First-principles data

Compound & Symmetry & System & Functional & Result & measured \\
\hline
BeO & P4$_{2}$/mnm, No. 136 & - & MACE-MPA-0 (machine-learned potential) & volume 7.2 Å³/atom & volume 6.97 Å³/atom (diffraction) \\
LaYO3 & R-3 & - & B3PW91 & theoretical band gap 5.83 eV & - \\
Ga$_{2}$Sr$_{2}$O$_{5}$ & C2/m, No. 12 & on the lattice of Sr2In2O5 & DFT (r2SCAN) & theoretical band gap 1.78 eV & - \\
GaAgZr & P6$_{3}$/mmc, No. 194 & - & PET-OMat-S (machine-learned potential) & volume 18.6 Å³/atom & - \\